DFT results

| Crystal | Space group | Case | lab value | Theory | Result |
|---|---|---|---|---|---|
| orthorhombic ordered Ta2.5Nb0.5S2 | Aem2, No. 39 | - | - | r2SCAN+rVV10 | net moment 0.00 μB/atom |
| NiCoO(CN2) | Pmn21 | - | - | r²SCAN | energy of formation -0.29 eV/atom |
| rhombohedral CsSnCl3 | R3m, No. 160 | - | - | r²SCAN | net moment 0.00 μB/atom |
| tetragonal Mn2GeO4 | I-4, No. 82 | - | - | r2SCAN+U | volume 14.3 Å³/atom |
| tetragonal HfGeTe | P4/nmm, No. 129 | nonmagnetic calculation | - | GGA-PBE | energy of formation -0.67 eV/atom |
| monoclinic Ba2Cu2ThS5 | C2/m, No. 12 | - | - | r²SCAN | Debye mean of the sound speeds 2.57 km/s; highest sound speed in any direction 4.56 km/s; lowest sound speed in any direction 1.84 km/s; acoustic impedance of a polycrystal 22.6 MRayl; least lattice thermal conductivity at 300 K by Cahill's model 0.56 W/(m K) |
| orthorhombic LiBi3O4Cl2 | Amm2, No. 38 | - | - | HSE | theoretical least direct gap 3.97 eV |
| monoclinic EuTcH8 | C2/m, No. 12 | - | - | r²SCAN | net moment 0.70 μB/atom |
| 2H-AuAlO2 | - | - | - | r2SCANh | volume 11.1 Å³/atom |
| Ca2BiO2(AsO4) | Cmc21 | - | - | r²SCAN | energy of formation -2.31 eV/atom |
| Cs2Tl3I5Br2 | Amm2 | - | - | HSE | theoretical least direct gap 1.23 eV |
| vacancy-ordered double perovskite Cs2HfBr6 | Fm-3m, No. 225 | - | formation enthalpy -1793 kJ/mol, or -2.065 eV/atom (298 K) | r2SCAN+rVV10 | energy of formation -1.93 eV/atom |
| monoclinic K14Co8O23 | C2/m, No. 12 | - | - | r2SCAN+U | net moment 0.00 μB/atom |
| tetragonal Na5AuBi2 | I4/mcm, No. 140 | - | - | r2SCAN+rVV10 | density 5.56 g/cm³; energy above competing phases 161 meV/atom; cohesive energy 2.12 eV/atom; states at Fermi level 0.13 per eV per atom |
| WBeB4 | P6/mmm | - | - | r²SCAN | volume 8.0 Å³/atom |
| monoclinic Cu2ZnGeSe4 | Pc, No. 7 | - | Cu2ZnGeSe4 (I-42m): volume 21.73 Å³/atom (diffraction) | r²SCAN | volume 21.8 Å³/atom |